crystal, symmetry, system, functional, remark, result, experiment
cubic SrRuO3, Pm-3m, -, r2SCAN, -, density of states N(E) averaged over approximately EF ± 0.2 eV 0.227 states/eV per atom; electron spin polarization in an energy window around EF -64.45 %; max. atomic spin moment ms 1.459 μB, "SrRuO3 (Pnma): ordered moment 1.4 μB (for Ru, at a low temperature, by neutron diffraction, on a powder)"
HfNb, P21/m, constrained to the TaNb lattice, PBEsol, -, density of states N(E) averaged over approximately EF ± 0.2 eV 1.298 states/eV per atom; Fermi-surface average of vF 3.449 10⁵ m/s, -
FeCoNi, Imm2, +3% biaxial strain parallel to (001), PBE, -, "density of states N(E) averaged over approximately EF ± 0.2 eV 1.234 states/eV per atom; Fermi-surface average of vF 2.358 10⁵ m/s; electron spin polarization in an energy window around EF -74.37 %; max. atomic spin moment ms 2.658 μB; strain energy Es 21.48 meV atom⁻¹; average in-plane normal stress (+ tensile, − compressive) 9.946 GPa", -
LuInAl2As4, P4/mmm, -, PBEsol, -, density of states N(E) averaged over approximately EF ± 0.2 eV 0.321 states/eV per atom, -
hexagonal Ni2In, P63/mmc, at 2.5 GPa, optB88-vdW, doubtful, density of states N(E) averaged over approximately EF ± 0.2 eV 0.637 states/eV per atom, -
NaSr2OsS6, Fm-3m, under 6 GPa pressure, PW91, -, density of states N(E) averaged over approximately EF ± 0.2 eV 0.771 states/eV per atom, -
HfTa2NbN4, P-6m2, +3.6% biaxial strain parallel to (0001), WC, -, density of states N(E) averaged over approximately EF ± 0.2 eV 0.307 states/eV per atom, -
MoReSe4, P-6m2, at 3 GPa, PBE+D3(BJ), -, density of states N(E) averaged over approximately EF ± 0.2 eV 0.484 states/eV per atom, -